DFT results

[DFT (PBEsol)] (11-20)-oriented trigonal TiW2SiC4 surface (P3m1, No. 156), 8.0 Å thick layer (remark: doubtful: the gap is so narrow that the bands may be crossed or inverted): theoretical lowest direct band-gap energy E_dir = 0.044 eV
[MVS] (11-20)-oriented trigonal GaIn3As4 surface (P3m1, No. 156), 10.5 Å thick layer: theoretical lowest direct band-gap energy E_dir = 2.039 eV; vs experiment: bulk In0.75Ga0.25As (alloy, F-43m): band gap 0.57 eV (12 K, band-to-band photoluminescence peak)
[HSEsol] (010)-oriented monoclinic LiSeAsS surface (Cm, No. 8), 13.2 Å thick layer: theoretical lowest direct band-gap energy E_dir = 1.017 eV
[r2SCAN+rVV10] Sb2S3 (P21/m): theoretical lowest direct band-gap energy E_dir = 1.223 eV; vs experiment: Sb2S3 (Pnma): smallest direct gap 1.72 eV (single crystal, direct, optical absorption)
[r2SCAN+D3(BJ)-ATM] orthorhombic NaH3O2 (Pbca, No. 61): theoretical lowest direct band-gap energy E_dir = 5.083 eV
[HSE12s] (110)-oriented tetragonal Sn4CdTe5 surface (I4, No. 79), 13.9 Å thick layer: theoretical lowest direct band-gap energy E_dir = 0.882 eV
[hybrid DFT (HSE06)] (110)-oriented tetragonal AuRbC2 surface (P4/mmm, No. 123), 9.5 Å thick layer: theoretical lowest direct band-gap energy E_dir = 3.019 eV
[DFT-LDA] (100)-oriented monoclinic SnPbO3 surface (C2/m, No. 12), 18.8 Å thick layer: theoretical lowest direct band-gap energy E_dir = 2.150 eV; vs experiment: bulk SnPbO3 (Fd-3m): band gap 2.8 eV (powder, UV-vis diffuse reflectance)
[hybrid DFT (HSE06)] (11-20)-oriented rhombohedral Sn2Cd2MgSe5 surface (R3m, No. 160), 4.1 Å thick layer: theoretical lowest direct band-gap energy E_dir = 2.769 eV
[HISS] monoclinic InYI6 (C2, No. 5): theoretical lowest direct band-gap energy E_dir = 3.004 eV
[DFT-LDA] Sb2SeTe2 (P21/m) (remark: doubtful: the gap is so narrow that the bands may be crossed or inverted): theoretical lowest direct band-gap energy E_dir = 0.205 eV; vs experiment: Sb2SeTe2 (alloy, R-3m): band gap 0.42 eV (98 K, FTIR)
[hybrid DFT (HSE06)] (100)-oriented orthorhombic Ba2HgSbBi surface (Cmc21, No. 36), 7.4 Å thick layer: theoretical lowest direct band-gap energy E_dir = 1.188 eV
[DFT (r2SCAN)] LiNbO3-type MgTiO3 (R3c), (11-20) surface, 7.6 Å film: theoretical lowest direct band-gap energy E_dir = 3.508 eV; vs experiment: bulk MgTiO3 (geikielite, R-3): band gap 3.7 eV
[DFT (PBEsol)] Ag2ClBr (Fmm2), (010) surface, 5.9 Å film: theoretical lowest direct band-gap energy E_dir = 1.889 eV
[hybrid DFT (HSE06)] HfO2 (P42/nmc), (101) surface, 11.7 Å film: theoretical lowest direct band-gap energy E_dir = 6.068 eV; vs experiment: bulk HfO2 (phase not stated): smallest direct gap 5.9 eV
[GW (G0W0@r2SCAN)] Cs2GeBr6 (Fm-3m): theoretical lowest direct band-gap energy E_dir = 3.438 eV
[hybrid DFT (HSE06)] (11-20)-oriented trigonal SnPb2STe2 surface (P3m1, No. 156), 4.4 Å thick layer: theoretical lowest direct band-gap energy E_dir = 1.996 eV
[hybrid DFT (HSE06)] tetragonal ScLiK2Cl6 (I4/m, No. 87): theoretical lowest direct band-gap energy E_dir = 5.509 eV
[HSEsol] (11-20)-oriented trigonal GaIn2PSb2 surface (P3m1, No. 156), 6.5 Å thick layer: theoretical lowest direct band-gap energy E_dir = 1.027 eV
[DFT (r2SCAN)] (010)-oriented orthorhombic CaCs2ClI3 surface (Immm, No. 71), 6.0 Å thick layer: theoretical lowest direct band-gap energy E_dir = 4.806 eV
[HISS] (100)-oriented tetragonal CdPb4S5 surface (I4/m, No. 87), 9.2 Å thick layer: theoretical lowest direct band-gap energy E_dir = 2.404 eV
[hybrid DFT (HSE06)] (010)-oriented monoclinic Al2B2N3As surface (Cm, No. 8), 4.0 Å thick layer (remark: doubtful: a label or description may not fit the structure that was computed): theoretical lowest direct band-gap energy E_dir = 1.813 eV
[hybrid DFT (HSE06)] YSeO3F (P21/c), (001) surface, 10.6 Å film: theoretical lowest direct band-gap energy E_dir = 5.479 eV
[optB88-vdW] (11-20)-oriented rhombohedral Al3In2P5 surface (R3m, No. 160), 4.0 Å thick layer: theoretical lowest direct band-gap energy E_dir = 2.239 eV
[hybrid DFT (HSE06)] BaBePH (P3m1), (11-20) surface, 13.9 Å film: theoretical lowest direct band-gap energy E_dir = 2.484 eV
[SCAN+rVV10] KAuCdS2 (P2/c): theoretical lowest direct band-gap energy E_dir = 2.768 eV
[r2SCAN+D4] Cs2Rb2OAt2 (I4/mmm), (100) surface, 5.7 Å film: theoretical lowest direct band-gap energy E_dir = 1.720 eV
[r2SCAN-L] KIrS2 (R3m), (11-20) surface, 9.2 Å film: theoretical lowest direct band-gap energy E_dir = 0.473 eV
[BEEF-vdW] trigonal SrH2S2 (P-3m1, No. 164), nanosheet, 4-layer stack: theoretical lowest direct band-gap energy E_dir = 3.720 eV
[WC] PbSn2Te3 (Immm), (100) surface, 9.0 Å film: theoretical lowest direct band-gap energy E_dir = 0.710 eV
[DFT (r2SCAN)] (001)-oriented orthorhombic Ca2PN3 surface (Cmce, No. 64), 16.8 Å thick layer: theoretical lowest direct band-gap energy E_dir = 2.969 eV
[hybrid DFT (HSE06)] monoclinic Zr2Lu2O7 (C2/m, No. 12): theoretical lowest direct band-gap energy E_dir = 5.986 eV